{"formula": "V₄GePN₂", "sg": "P6̄m2, No. 187", "xc": "r²SCAN", "mean density of states in a window of roughly ±0.2 eV centred on E_F [states/eV per atom]": 0.670}
{"formula": "Rb₃At₂IBr₃Cl₃", "sg": "Cm, No. 8", "xc": "TASK", "remark": "doubtful", "orientationally averaged effective hole mass (harmonic average) [m0]": 1.430}
{"formula": "MgYCo₄", "sg": "F4̄3m, No. 216", "measured": "ordered moment = 1 μB (for Co, spontaneous magnetization per Co atom)", "xc": "WC", "mean density of states in a window of roughly ±0.2 eV centred on E_F [states/eV per atom]": 1.280, "spin polarization P close to the Fermi level [%]": -69.23, "maximum atom-resolved spin moment [μ_B]": 1.280}
{"formula": "MgZn₂O₃", "sg": "Imm2, No. 44", "xc": "PET-OMAD-S (machine-learned potential)", "average lattice thermal conductivity at 300 K [W/(m·K)]": 32.10, "orientation-averaged phonon thermal conductivity at 300 K for isotopically pure material [W/(m·K)]": 34.57}
{"formula": "Nb2FePtSn2", "sg": "I-42d", "case": "+1.5% biaxial strain in the (100) plane", "xc": "r²SCAN", "volume [Å³ per atom]": 19.2}
{"formula": "Sn2Ge3Si3", "sg": "Cm", "xc": "PET-OMat-S (machine-learned potential)", "K_0 [GPa]": 58}
{"formula": "chalcopyrite Ga₀.₅Al₀.₅N", "case": "ε_biax = +0.8% in the (100) plane", "measured": "Ga0.5Al0.5N (alloy, P63mc): electron mobility = 74 cm²/(V s) (film, 4.4e+18 carriers per cm³, n-type, Si-In co-doped)", "xc": "PBEsol on HSE06 bands with spin–orbit coupling", "directionally averaged electron mobility at 300 K [cm²/Vs]": 1019, "μ_n (∥ strain plane, avg., 300 K) [cm²/Vs]": 1012, "electron mobility μ_⊥ (perpendicular to the strained plane, T = 300 K) [cm²/Vs]": 1034}
{"formula": "Ca2PtGaO6", "sg": "R-3", "xc": "r²SCAN", "volume [Å³ per atom]": 11.3}
{"formula": "ordered As₂Se₁.₅Te₁.₅", "sg": "Cm, No. 8", "case": "ε_biax = -3% in the (100) plane", "measured": "unstrained As2Se1.5Te1.5 (alloy, amorphous): optical gap = 0.94 eV (optical absorption edge)", "xc": "M08-SO", "calculated bandgap [eV]": 2.42}
{"formula": "inverse spinel Mg₂TiO₄", "sg": "Imma, No. 74", "xc": "AM05+U", "calculated direct gap E_g,dir [eV]": 3.105}
{"formula": "BeLi₂Br₄", "sg": "I4̄2m, No. 121", "xc": "r²SCAN", "formation energy [eV/atom]": -1.60}
{"formula": "ZrNi₂Cu₃", "sg": "P6/mmm, No. 191", "xc": "PBEsol", "room-temperature resistivity [micro-ohm cm]": 14.8}
{"formula": "Cs₅AgCl₄", "sg": "I4/mmm, No. 139", "case": "ε_[001] = -0.8%, uniaxial", "xc": "HSE06", "calculated direct gap E_g,dir [eV]": 1.895, "energy relative to the unstrained structure [meV/atom]": 0.213, "longitudinal stress in uniaxial tension (+) or compression (−) [GPa]": -0.189}
{"formula": "LiCd₂InTeSe₃", "sg": "Cm, No. 8", "xc": "PBEsol", "electron effective mass [m0]": 0.12}
{"formula": "ordered Ge₀.₆₂₅Si₀.₃₇₅", "sg": "R3m, No. 160", "case": "ε_[112̄0] = +2.4%, uniaxial", "xc": "PBEsol", "energy relative to the unstrained structure [meV/atom]": 5.194, "longitudinal stress in uniaxial tension (+) or compression (−) [GPa]": 3.161}
{"formula": "NaSrInF₆", "sg": "P312, No. 149", "case": "under 5 GPa pressure", "xc": "r²SCAN", "volumetric change [%]": -7.944}
{"formula": "ordered KI₀.₂₅Cl₀.₂₅Br₀.₅", "sg": "I4̄, No. 82", "case": "(001)-plane biaxial strain: +2.25%, cell clamped out of plane", "xc": "HSE06", "calculated bandgap [eV]": 4.88}
{"formula": "KCd₂InTe₂Se₂", "sg": "Fmm2, No. 42", "xc": "MACE-MPA-0 (machine-learned potential)", "Hill shear modulus [GPa]": 8.47, "Young's modulus E in the Hill approximation [GPa]": 22.64, "ω_max(Γ) of the simulation cell [cm⁻¹]": 201.7, "Poisson's ratio (Hill)": 0.336, "longitudinal wave velocity of the polycrystalline aggregate [km s⁻¹]": 2.724, "transverse acoustic velocity v_T in polycrystalline form [km s⁻¹]": 1.353}
{"formula": "LuOsH₆", "sg": "R3̄m, No. 166", "xc": "SCAN+rVV10", "volume [Å³ per atom]": 7.9}
{"formula": "L21 ZrRu₂Sn", "case": "(001)-plane biaxial strain: +1%, cell clamped out of plane", "xc": "MS-PBEl", "energy relative to the unstrained structure [meV/atom]": 4.519, "avg. in-plane stress (+ = tension) [GPa]": 4.662}
{"formula": "NbVP", "sg": "P-62m", "xc": "MACE-MPA-0 (machine-learned potential)", "volume [Å³ per atom]": 13.8}
{"formula": "MgGa₂S₃Se", "sg": "P1, No. 1", "xc": "r2SCAN+rVV10", "volume [Å³ per atom]": 22.6}
{"formula": "half-Heusler LiAlSn", "xc": "LDA", "formation energy [eV/atom]": -0.23}
{"formula": "ordered PtAs₀.₅P₁.₅", "sg": "P2₁, No. 4", "xc": "r²SCAN", "electron effective mass [m0]": 0.19}